When I2O5 (P21/c) is measured, the highest zone-centre phonon is 834 cm⁻¹ (Raman spectroscopy).
Q: What does r2SCAN+D4 give for iodine pentoxide (space group P21/c) (remark: without LO-TO splitting)?
A: The highest zone-center phonon is 843 cm-1.

Q: What does r2SCAN+D4 give for germanium diiodide (space group R-3m) (remark: without LO-TO splitting)?
A: The highest zone-center phonon is 175 cm-1.

Task: estimate the r²SCAN result for Br6 Na3 Sc1 (space group P21/c) (remark: without LO-TO splitting).
Answer: highest zone-center phonon 258 cm-1

Q: What does r²SCAN give for As1 Cu1 I1 Y1 (space group P-3m1) (remark: without LO-TO splitting)?
A: The highest zone-center phonon is 231 cm-1.

Task: estimate the r2SCAN+rVV10 result for LiSnN (space group P63mc) (remark: without LO-TO splitting).
Answer: highest zone-center phonon 557 cm-1

Q: What does HSE give for CsVTeO6 (space group Ima2) (remark: without LO-TO splitting)?
A: The highest zone-center phonon is 1059 cm-1.

Task: estimate the r2SCAN+rVV10 result for hafnium carbodiimide (space group C2/c) (remark: without LO-TO splitting).
Answer: highest zone-center phonon 2140 cm-1

Q: What does r2SCAN+U give for Al2 Co1 Li1 O5 (space group P2/m) (remark: without LO-TO splitting)?
A: The highest zone-center phonon is 955 cm-1.